[PBEsol] ZnSnPbTe₃ (I4mm, tetragonal): min. optical phonon freq. at Γ (imag. as negative) = -91.35 cm^-1
[rVV10] CH₄P₂Te (P2₁2₁2, orthorhombic), pressure: 0.5 GPa: average volume per atom = 16 Å³ per atom
[PBEsol] GaV₃Y₄O₁₂ (P-1, triclinic), keeping the Y₄Al₃GaO₁₂ lattice: maximum local spin moment = 1.760 μ_B
[r²SCAN+rVV10] Nb2Sn3Se10 (C2/m): volumetric mass density = 5.744 g/cm^3, mean distance to the closest neighbouring atom = 2.603 Å, a-axis lattice constant = 33.89 Å, b-axis lattice constant = 3.721 Å, cell length c = 6.105 Å, β angle of the conventional unit cell = 90.14 degrees
[PBEsol] PtCoSi₄ (P4/mmm, tetragonal): average volume per atom = 14 Å³ per atom
[r2SCAN] Ta3Cr2Mo4 (P-3m1), +1.5% uniaxial strain along [1-100]: average volume per atom = 16 Å³ per atom
[PBEsol+SOC] MoInN₂ (R-3m, rhombohedral): density of electronic states g(E) within roughly 0.2 eV on either side of the Fermi level = 0.588 states/eV per atom
[r2SCAN] LiCoC4O4 (P-43m), at 2 GPa: average volume per atom = 16 Å³ per atom
[HSE06] NiPtFe₃Mn (Pmm2, orthorhombic): density of electronic states g(E) within roughly 0.2 eV on either side of the Fermi level = 0.291 states/eV per atom, spin polarization ratio near the Fermi energy = -32.90 %, maximum local spin moment = 3.702 μ_B
[PBEsol] Cu₂CaGeSe₄ (I-4, tetragonal): median optical transition energy = 1.976 eV
[SevenNet-0 (machine-learned potential)] TaMo₂TiSi₄ (Pmm2, orthorhombic) (remark: without LO-TO splitting): highest Γ-point phonon frequency = 402 cm^-1
[r²SCAN+D3(BJ)] In3GaSe4 (R3m), +2% biaxial strain in the (0001) plane: average volume per atom = 29 Å³ per atom
[LDA] C₁₄H₁₂F₄Br₂N₂ (P2₁/c, monoclinic): CBM effective mass = 1.80 mₑ
[PET-OMAD-S (machine-learned potential)] LuNbN2 (P63/mmc): G_VRH = 168.3 GPa, Young's modulus (Voigt–Reuss–Hill average) = 404.1 GPa, single-crystal elastic constant C11 = 442.4 GPa, single-crystal elastic constant C12 = 131.6 GPa, single-crystal elastic constant C13 = 98.65 GPa, single-crystal elastic constant C33 = 480.3 GPa
[HISS] C₆H₆N₄O₂ (P-1, triclinic) (remark: doubtful): hole effective mass mh* harmonically averaged over directions = 4.721 mₑ
[M08-HX] C₇H₈S (P2₁, monoclinic): computed min. direct gap = 6.700 eV
[HSE06+D3(BJ)] TaSe5 (Cmcm), +1% biaxial strain in the (100) plane: density of electronic states g(E) within roughly 0.4 eV on either side of the Fermi level = 0.246 states/eV per atom, elastic strain energy = 1.108 meV atom⁻¹, mean in-plane stress σ∥ (positive = tensile) = 0.736 GPa
[mBEEF] Nb5S2 (I4/mmm) (remark: doubtful: it includes the strain energy of another functional's geometry): heat of formation = -0.6 eV per atom
[HSE06] ordered AlSb₀.₅P₀.₅ (I-42d, tetragonal), pressure: 2 GPa: average volume per atom = 25 Å³ per atom
[G0W0+BSE] PbSnO3 (R-3): binding energy Eb of the lowest-energy direct exciton = 0.521 eV, lowest dipole-allowed exciton energy = 4.095 eV, real part of the complex refractive index at 589 nm with excitonic effects = 2.253
[r²SCAN+rVV10] Ge₂Si₃C₇ (Amm2, orthorhombic), pressure: 2 GPa: a-axis lattice constant = 6.435 Å, b-axis lattice constant = 2.910 Å, cell length c = 16.47 Å, volumetric mass density = 3.376 g/cm^3, mean distance to the closest neighbouring atom = 1.616 Å, shortest Ge–neighbor distance in the first coordination shell = 1.776 Å
[rev-vdW-DF2] Li2MoS4 (I-42m): heat of formation = -0.9 eV per atom
[PET-MAD-S 1.6 (machine-learned potential)] Sc₂Hf₅N₃ (R-3m, rhombohedral) (remark: without LO-TO splitting): highest Γ-point phonon frequency = 493 cm^-1
[PBEsol] HfTiCN (R3m, rhombohedral): density of electronic states g(E) within roughly 0.2 eV on either side of the Fermi level = 0.297 states/eV per atom, average vF = 6.654 10⁵ m/s
[PBEsol] TaBiPb₂O₆ (C2/m, monoclinic): bulk modulus B = 129 GPa
[PBEsol] LiAcFeH6 (P3m1), -1.5% uniaxial strain along [0001]: computed min. direct gap = 0.538 eV
[PBEsol] AgBaNaGeS₄ (I-4, tetragonal): elastic Debye temperature θD = 228.2 K
[LDA] BiNa₂SbO₄ (C2, monoclinic): heat of formation = -1.5 eV per atom
[PBEsol] 5H-BaCrO3 (P-3m1) (remark: not the ground state): min. optical phonon freq. at Γ (imag. as negative) = 77.13 cm^-1
[r2SCAN] LiAg2TaSe4 (Ima2): heat of formation = -0.5 eV per atom
[PET-OMat-S+D3(BJ) (machine-learned potential)] C₁₂H₆Se₆ (C2/c, monoclinic), pressure: 4 GPa: average volume per atom = 12 Å³ per atom; vs lab value: C12H6Se6 (C2/c) at ambient pressure: volume = 16.01 Å³/atom (295 K, diffraction)
[PBEsol] Al₄N₃As (Cm, monoclinic): density of electronic states g(E) within roughly 0.2 eV on either side of the Fermi level = 0.063 states/eV per atom